DFT results

With WC, we obtain for HgMg<sub>3</sub>S<sub>2</sub>Te<sub>2</sub>(11-20) (P3m1) (slab thickness = 8.6 Å) an EA of 3.71 eV.
Measurements on Sr (Fm-3m) find a work function of 2.7 eV (photoelectric, photocathode table). Calculations on the (001) surface of Sr (Fm-3m) (9.0 Å film) with r2SCAN+D3(BJ) (remark: doubtful: the k-mesh, or the interpolation on it, may be too coarse) yield a vacuum work function of 2.46 eV.
With PBE, we obtain for Pb substituting for Na (site 1 of 4) in Na6Cl5Br (P2/m) (1 in 12) a total magnetization of the cell of 0.999 μ_B and a highest spin magnetic moment among all atomic sites of 0.318 μ_B.
Calculations on Cu3Au-type NaPb<sub>3</sub>(111) (slab thickness = 16.8 Å) with r2SCAN (remark: doubtful) yield a mean density of states in a window of roughly ±0.2 eV centred on E<sub>F</sub> of 0.407 states/eV per atom.
As measured, LiAlO2 (P41212) has a volume of 10.43 Å³/atom (345 K, diffraction). Calculations on gamma-LiAlO<sub>2</sub> with rigid-ion Morse (force field) yield an average volume per atom of 10.0 Å³ per atom.
With optB86b-vdW, we obtain for the (111) surface of YSn3 (Pm-3m) (13.3 Å film) a vacuum work function of 3.98 eV.
With LAK, we obtain for InAlAsSb (R3m) a mean density of states in a window of roughly ±0.4 eV centred on E<sub>F</sub> of 0.406 states/eV per atom.
Calculations on a slab cut parallel to the (10-10) plane of NbN (t ≈ 10 Å, outermost Nb atoms replaced with Ta) with HSE06 yield a theoretical band-gap energy of 0.00 eV.
With HSE06@PBE, we obtain for Li<sub>2</sub>NbBiO<sub>6</sub>(11-20) (R-3) (slab thickness = 7.9 Å) a theoretical band-gap energy of 2.40 eV.
With PBEsol, we obtain for LiAgCl<sub>2</sub>(11-20) (R3m) (slab thickness = 6.0 Å) an EA of 3.57 eV.
Calculations on ordered NiGe<sub>0.5</sub>Si<sub>0.5</sub> (P2<sub>1</sub>/m) with PBE yield a mean density of states in a window of roughly ±0.2 eV centred on E<sub>F</sub> of 0.287 states/eV per atom.
When As2O3 (P21/c) is measured, the band gap is 4.0 eV (monoclinic). With r2SCAN+rVV10, we obtain for claudetite (As2O3) (P21/c) a theoretical E<sub>g</sub> (direct) of 4.267 eV.
In experiments on Ga2O3 (C2/m), the electron affinity is 4 eV (approximate). With HSE06@PBE, we obtain for the (0001) surface of α-Ga2O3 (R-3c) (4.5 Å film) an EA of 3.32 eV.
Calculations on the neutral Si vacancy (site 6 of 12) in ordered Ge<sub>0.25</sub>Si<sub>0.75</sub> (P3m1) (supercell size: 48 atoms, chemical potential limit: Si-rich) with PBEsol yield an E<sub>form</sub> of 3.25 eV.
Experiment gives undoped ZnGeP2 (I-42d) a band gap of 2.0 eV (single crystal, absorption edge and electroreflectance). With LAK, we obtain for Au at the Zn position in chalcopyrite ZnGeP<sub>2</sub> (I-42d) (Au doping level: 10%) a theoretical widest band gap in the vicinity of the Fermi level of 1.456 eV and a theoretical E<sub>LUMO</sub> − E<sub>HOMO</sub> of 0.000 eV.
Calculations on the (010) surface of PdCdO3 (Cc) (21.3 Å film) with HSE06 yield an EA of 6.87 eV.
With PET-MAD-S 1.6 (machine-learned potential), we obtain for NbW<sub>2</sub>Si<sub>6</sub>(100) (C2/m) (slab thickness = 8.0 Å) an E<sub>surf</sub> of 2.08 J/m².
With PBEsol+D3(BJ), we obtain for a sheet of InGaSSe (Cm) (1 layer) (remark: doubtful) an EA of 4.16 eV.
Calculations on BiSeBr (Pnma) with PBEsol (remark: doubtful) yield a hole effective mass (harmonic mean over directions) of 1.176 m_0.
Calculations on NbTiO<sub>4</sub>(100) (I-4m2) (slab thickness = 3.9 Å) with r2SCAN yield a vacuum work function of 3.84 eV.
Calculations on Hf<sub>2</sub>Au(001) (I4/mmm) (slab thickness = 17.6 Å) with LDA (remark: doubtful: it includes the strain energy of another functional's geometry) yield an E<sub>surf</sub> of 3.01 J/m².
Calculations on Na<sub>2</sub>Be<sub>2</sub>O<sub>3</sub> (P2<sub>1</sub>/c) with PBEsol yield an average volume per atom of 9.0 Å³ per atom.
Calculations on VW<sub>2</sub>NbO<sub>8</sub> (Pmmm) with PBE (remark: doubtful) yield a mean density of states in a window of roughly ±0.4 eV centred on E<sub>F</sub> of 0.532 states/eV per atom.
With LDA, we obtain for neutral O at an interstitial site in NiAs-type SnCu (P6<sub>3</sub>/mmc) (cell size N<sub>atoms</sub> = 32) a mean density of states in a window of roughly ±0.4 eV centred on E<sub>F</sub> of 0.312 states/eV per atom.